Simulation summary

With HSE06, we obtain for Sc<sub>3</sub>IrO<sub>6</sub> (R-3, #148) (-0.5% (0001) biaxial strain) a computed smallest direct gap of 3.875 eV.
With rev-vdW-DF2, we obtain for MoSeTe (Cm) (-0.5% biaxial strain in the (100) plane) a computed smallest direct gap of 0.874 eV.
Calculations on Ca4MgCdP2As2 (Cm) (+1% biaxial strain in the (001) plane, other dimensions held) with r2SCANh yield a computed smallest direct gap of 2.209 eV.
With HSE06, we obtain for Rb<sub>2</sub>SrSn<sub>2</sub>Se<sub>4</sub> (C2/m, #12) a computed smallest direct gap of 1.264 eV.
With rSCAN, we obtain for MgCuInTe<sub>3</sub> (Cm, #8) a computed smallest direct gap of 0.787 eV.
With QSGW, we obtain for NaScS<sub>2</sub> (R-3m, #166) (under uniaxial strain of -3% in the [11-20] direction) a computed smallest direct gap of 4.775 eV.
Calculations on HfSn<sub>4</sub>S<sub>4</sub>Se<sub>6</sub> (P3m1, #156) with r2SCAN+D3(BJ) yield a computed smallest direct gap of 1.250 eV.
With rev-vdW-DF2, we obtain for La<sub>2</sub>PbI<sub>2</sub> (R-3m, #166) a computed smallest direct gap of 0.413 eV.
With PBE0, we obtain for AlGa3Te3Se (Cm) (-1% biaxial strain in the (001) plane) a computed smallest direct gap of 2.354 eV.
With HSE06, we obtain for YAgSe<sub>2</sub> (C2/m, #12) (constrained to the YAgS<sub>2</sub> lattice) a computed smallest direct gap of 2.323 eV.
With LDA, we obtain for face-centered cubic Rn a computed smallest direct gap of 4.678 eV.
With HSE06, we obtain for TiGeO<sub>4</sub> (I-4, #82) (+0.75% (001) biaxial strain) a computed smallest direct gap of 6.342 eV.
Calculations on Sn<sub>5</sub>S<sub>2</sub>SeTe<sub>2</sub> (I4mm, #107) (P = 2 GPa) with HSE03 (remark: doubtful: the gap is so narrow that the bands may be crossed or inverted) yield a computed smallest direct gap of 0.263 eV.
With HSE06, we obtain for PbGa<sub>2</sub>Se<sub>2</sub>Te<sub>2</sub> (Cccm, #66) (constrained to the BaGa<sub>2</sub>Se<sub>2</sub>Te<sub>2</sub> lattice) a computed smallest direct gap of 1.975 eV.
Calculations on TaIrCuIn (F-43m, #216) with WC yield a computed smallest direct gap of 1.065 eV.
Calculations on Sc<sub>6</sub>TeO<sub>12</sub> (R-3, #148) (P = 12 GPa) with evGW@r2SCAN yield a computed smallest direct gap of 7.182 eV and a median energy of the optical transitions of 11.81 eV.
Calculations on Ga<sub>2</sub>AlN<sub>3</sub> (P3m1, #156) (+1% (0001) biaxial strain) with HSE06 yield a computed smallest direct gap of 3.748 eV, an energy relative to the unstrained cell of 3.180 meV/atom and a mean in-plane stress, positive in tension of 4.541 GPa. As measured, Ga2AlN3 (alloy, P63mc) has a band gap of 4.09 eV (film, photoluminescence peak).
Calculations on SnS<sub>2</sub> (R-3m, #166) with HSE06+D3(BJ) yield a computed smallest direct gap of 2.535 eV. Experiment gives SnS2 (P-3m1) a smallest direct gap of 2.88 eV (optical measurement).
Calculations on BeCd2Te3 (Cmc21) with DD-r2SCANH yield a computed smallest direct gap of 2.518 eV and a median energy of the optical transitions of 5.465 eV.
With PBEsol+D3(BJ), we obtain for La<sub>2</sub>STeH<sub>2</sub> (P-3m1, #164) (+3% [1-100] uniaxial strain, lateral dimensions fixed) a computed smallest direct gap of 1.700 eV.
Calculations on C<sub>10</sub>H<sub>8</sub>Br<sub>2</sub>Cl<sub>2</sub>Sb<sub>2</sub>Pt (P-1, #2) with HSE06+D3(BJ) yield a computed smallest direct gap of 0.709 eV.
With PBEsol, we obtain for SnZn<sub>4</sub>S<sub>3</sub>Se<sub>2</sub> (Imm2, #44) a computed smallest direct gap of 1.223 eV.
With DD-RSH-CAM, we obtain for C<sub>13</sub>H<sub>16</sub>Ru (P-1, #2) (P = 6 GPa) a computed smallest direct gap of 5.361 eV.
With PBEsol+D3, we obtain for C<sub>6</sub>H<sub>8</sub>N<sub>2</sub>Se<sub>2</sub> (P2<sub>1</sub>/c, #14) a computed smallest direct gap of 0.713 eV.